Computed values

* BaF6Sn (R-3m, no. 166), on the lattice of BaIrF6: HSE06 computed smallest valence-to-conduction band gap at the same k-point 7.663 eV
* SrNbNO2 (P4mm): r2SCAN+D3(BJ)-ATM (remark: without LO-TO splitting) highest Γ-point phonon frequency 820 cm⁻¹
* Al3Nb5 (Cmmm, no. 65), on the lattice of Nb5In3: PET-MAD-S 1.6 (machine-learned potential) wavenumber of the lowest-lying optical phonon at the Brillouin zone centre (negative if imaginary) 119.3 cm⁻¹
* AlAu3Zr2 (P4/mmm, no. 123), on the lattice of MgZr2Au3: PBEsol density of states within about 0.2 eV of the Fermi energy 0.722 states/eV per atom, directionally averaged bare plasma frequency 6.220 eV, ħω_p,ab 6.794 eV, bulk resistivity × MFP, directional mean 8.601 10⁻¹⁶ Ω m², basal-plane resistivity scaling figure of merit (ρ0λ) 7.087 10⁻¹⁶ Ω m², out-of-plane (c-axis) ρλ product 15.02 10⁻¹⁶ Ω m²
* Co4Rh (I4/m, no. 87), +2% biaxial strain in the (001) plane: HSE06 magnetic moment per atom 1.77 μB/atom
* delafossite CuInO2, -1.5% uniaxial strain along [11-20]: MACE-MPA-0 (machine-learned potential) atomic volume 14.3 A^3/atom; vs experimental value: unstrained CuInO2 (R-3m): volume = 13.60 Å³/atom (diffraction)
* NNaRb2 (C2, no. 5): MACE-MPA-0 (machine-learned potential) (remark: doubtful) atomic volume 30.7 A^3/atom
* Al4BSb5 (R3m, no. 160): r2SCAN computed band gap 0.00 eV
* Al5Ga2P7 (Imm2, no. 44): r2SCAN (remark: doubtful) effective mass of electrons 0.33 m_e
* dehydroxylated pyrophyllite (Al2Si4O11) (P-1), +2.25% biaxial strain in the (001) plane, other dimensions held: r2SCAN+D3(BJ) (remark: without LO-TO splitting) highest Γ-point phonon frequency 1091 cm⁻¹
* Cu2O (Pn-3m), +3% uniaxial strain along [110]: PET-OMat-S (machine-learned potential) strain energy Es -0.899 meV per atom, axial stress under uniaxial loading (tensile positive) -0.642 GPa
* Sb4Te4SeS (P2/m): LDA atomic volume 29.0 A^3/atom